silver phosphate (Ag<sub>3</sub>PO<sub>4</sub>) (space group R3m, #160) by r2SCAN -> volume 14.1 Å³ per atom [measured: Ag3PO4 (P-43n): volume = 13.68 Å³/atom (diffraction)]
Na<sub>2</sub>ThN<sub>2</sub> (space group P-3m1, #164) by r2SCAN -> volume 15.8 Å³ per atom